First-principles data

Ba2ZnAsN (P-1, No. 2) was studied in DFT-r2SCAN, where its net magnetic moment equals 0.00 μB/atom.

Within a fit to the RPA's screening (on r2SCAN's bands), ZnBeS2 (P-4m2) is found to have an inverse range of the screening of 1.31 Å⁻¹.

Within DFT-r2SCAN, AcPdSi3 (I4mm, No. 107) is found to have a density of 7.18 g/cm³, an energy above competing phases of -8 meV/atom, a cohesive energy of 5.00 eV/atom and a states at Fermi level of 0.22 per eV per atom.

CaLuPd2 (Fm-3m) was studied in DFT-PBE, where its formation energy equals -0.77 eV/atom.

Within DFT-r2SCAN, Ba3AlGeF5 (R-3m, No. 166) is found to have a volume of 21.1 Å³/atom.

Within DFT-r2SCAN, Ca5Y2Se8 (Immm) is found to have a density of 4.10 g/cm³, an energy above competing phases of 9 meV/atom and a cohesive energy of 4.86 eV/atom.

ThCo2GaGe (P4/nmm, No. 129) was studied in DFT-r2SCAN, where its volume equals 16.5 Å³/atom.

Within DFT-PBE, a (111) slab of cubic Laves phase NaPt2 (another cut) is found to have a surface energy of 1.12 J/m2.

Within r2SCAN+rVV10, a (101) slab of ThCr2Si2-type BaPd2As2 is found to have a work function of 4.50 eV.

TiCoNi2 (P4/mmm) was studied in DFT-r2SCAN, where its density equals 8.18 g/cm³, its energy above competing phases equals 34 meV/atom, its cohesive energy equals 5.02 eV/atom and its states at Fermi level equals 0.43 per eV per atom.

Within HSE06 trap levels in multiphonon rate equations with Poisson's equation, three-coordinate F in the HfO2 layer of a HfO2 (2 nm)/SiO2 (1.43 nm) gate stack with an interface dipole of −0.2 V is found to have a log10 of the threshold drift in mV of -0.709.

Cu3I2Cl (C2/m) was studied in DFT-r2SCAN, where its formation energy equals -0.31 eV/atom.

Rb2PtCl4 (P4/mmm) was studied in r2SCAN+rVV10, where its density equals 3.87 g/cm³, its energy above competing phases equals 28 meV/atom and its cohesive energy equals 3.49 eV/atom.

Ti5CuSn3 (P63/mcm, No. 193) was studied in DFT (LDA), where its calculated band gap equals 0.00 eV.

Within r2SCAN+rVV10, cubic BaZrO3 (Pm-3m) is found to have a volume of 14.8 Å³/atom. As measured, BaZrO3 (Pm-3m) has a volume of 14.73 Å³/atom (diffraction).

Within r2SCAN+rVV10, a (10-1) slab of ZrSeS (P2/m, No. 10) is found to have a surface energy of 0.22 J/m2.